PtPd2Cu (Cmcm)
functional: r²SCAN
atomic volume: 14.3 Å^3/atom

Cd4MgS3TeSe (Cm)
functional: SevenNet-0 (machine-learned potential)
atomic volume: 28.2 Å^3/atom

BaPdAg2Ga4 (R-3m)
functional: r2SCAN+D3(BJ)-ATM
atomic volume: 20.4 Å^3/atom

Si2S3O (C2)
functional: HSE06
atomic volume: 20.8 Å^3/atom

Zn2SeS (R3m)
functional: SevenNet-0+D3(BJ) (machine-learned potential)
atomic volume: 21.1 Å^3/atom

PtAgCu2 (R-3m)
functional: PET-OMat-S (machine-learned potential)
atomic volume: 14.4 Å^3/atom

β-TeI (C2/m)
functional: r2SCAN+D3(BJ)
atomic volume: 39.2 Å^3/atom
lab value: volume = 37.97 Å³/atom (diffraction)

TlCdInBr6 (P312)
functional: r²SCAN
atomic volume: 35.0 Å^3/atom

Mg2Cd2S3Se (Cm)
functional: r2SCAN+D3(BJ)-ATM
atomic volume: 24.5 Å^3/atom

AsP5Te6 (Cm)
functional: r2SCAN+D3(BJ)
atomic volume: 24.3 Å^3/atom

Rh2Al2Ge (C2/m)
functional: PBEsol
atomic volume: 15.3 Å^3/atom

Ca2Au3InGa4 (P-4m2)
functional: PET-OMat-S (machine-learned potential)
atomic volume: 21.5 Å^3/atom